Simulation summary

According to LDA, the point defect v_O⁰ (next to 2 Cd, 1 Sn and 1 Zn) in orthorhombic CdZnSnO4 (Imma) (28-atom cell) has a computed largest spacing between adjacent energy levels near the Fermi level of 0.332 eV and a computed ε(lowest unoccupied) − ε(highest occupied) of 0.332 eV.
According to r²SCANh, rhombohedral InAlAsSb (R3m) has a computed largest spacing between adjacent energy levels near the Fermi level of 0.787 eV and a computed ε(lowest unoccupied) − ε(highest occupied) of 0.787 eV.
At the HSE06@PBE level, the point defect O_F in rhombohedral RhF3 (R-3c) (4.17% O) shows a computed largest spacing between adjacent energy levels near the Fermi level of 1.909 eV, a computed ε(lowest unoccupied) − ε(highest occupied) of 1.909 eV, a total spin magnetic moment of the cell of 1 μB and a maximum site-projected spin moment of 0.266 μB.
At the PBEsol level, the point defect Ge_As (site 1 of 3) in monoclinic Ga4PAs3 (Pm) (16.7% Ge) shows a computed largest spacing between adjacent energy levels near the Fermi level of 0.368 eV and a computed ε(lowest unoccupied) − ε(highest occupied) of 0.000 eV. Measurements on Ga4PAs3 (alloy, F-43m) find a band gap of 1.72 eV (film, photoluminescence).
At the HSE06@PBE level, the point defect C_N (site 2 of 4) in triclinic SiGe3N4O2 (P1) (1 in 12) (remark: doubtful) shows a computed largest spacing between adjacent energy levels near the Fermi level of 2.708 eV.
According to HSE06, rhombohedral TlBiS2 (R-3m) (under +1.5% of biaxial strain in the (0001) plane) has a computed largest spacing between adjacent energy levels near the Fermi level of 0.881 eV and a computed ε(lowest unoccupied) − ε(highest occupied) of 0.881 eV. Experimentally, unstrained TlBiS2 (R-3m) has a band gap of 0.4 eV.
According to r2SCAN, the point defect P_S (site 2 of 3) in a sheet of Mo2S3Se (5.56% P) (remark: doubtful: a missing or small moment may come from starting with too little spin, or none) has a computed largest spacing between adjacent energy levels near the Fermi level of 1.440 eV and a computed ε(lowest unoccupied) − ε(highest occupied) of 0.000 eV.
According to PBE0, KAgBr2 (P-3m1) has a computed largest spacing between adjacent energy levels near the Fermi level of 4.401 eV and a computed ε(lowest unoccupied) − ε(highest occupied) of 4.401 eV.